Simulation summary

| crystal | space group | system | experiment | method | remark | result |
|---|---|---|---|---|---|---|
| Al₂GaNAs₂ | Imm2 | neutral antisite Al on the Ga sublattice, 30-atom cell | - | SCAN | - | mean density of states in a window of roughly ±0.4 eV centred on EF 0.026 states/eV per atom |
| MoWS₂Se₂ | Cm | - | MoWS2Se2 (alloy, P63/mmc): optical gap = 1.74 eV (nanostructure, UV-Vis absorbance) | HSE06@PBE | - | calculated lowest direct band-gap energy E_dir 1.872 eV |
| ordered Sr₀.₂₅Ca₀.₇₅O | R3̄m | - | - | SevenNet-l3i5 (machine-learned potential) | without LO-TO splitting | top zone-centre optical mode 476 cm^-1 |
| WVSi₄ (010) surface | Cmmm | 7.8 Å film | - | GGA-PBEsol | - | calculated bandgap 0.00 eV |
| GaBe₃ | P6̄m2 | neutral antisite Be on the Ga sublattice, 48-atom cell | - | r²SCAN | - | mean density of states in a window of roughly ±0.4 eV centred on EF 0.210 states/eV per atom |
| AlGa₂InS₆ | R3 | - | - | LDA | - | calculated largest Eg near the Fermi energy 0.999 eV; calculated energy separation between the highest filled and lowest empty states 0.999 eV |
| NiCdZnSn | P3m1 | (11-20) surface, 4.2 Å film | - | GGA-PBEsol | doubtful | mean density of states in a window of roughly ±0.2 eV centred on EF 0.437 states/eV per atom |
| AuLa (010) surface | Cmcm | 17.0 Å film | - | GGA-PBEsol | - | mean density of states in a window of roughly ±0.2 eV centred on EF 0.926 states/eV per atom |
| SrZnPF | P4/nmm | (100) surface, 8.1 Å film | - | PBE0@PBE | - | calculated bandgap 2.73 eV |
| titania | P4₂/nmc | - | - | GGA-PBE | doubtful | unit-cell parameter c 5.342 angstrom |
| SnTiSe₄ | P3̄m1 | neutral vacancy on the Sn sublattice, 24-atom cell | - | PBE+D3(BJ) | - | mean outward displacement of first-shell atoms from the defect site -0.235 angstrom; maximum displacement of a host atom from its unrelaxed position 1.271 angstrom |
| TiTa₂C₃ (001) surface | Immm | 4.7 Å film | - | r²SCAN | doubtful: it includes the strain energy of another functional's geometry | surface energy per unit area 4.07 J/m2 |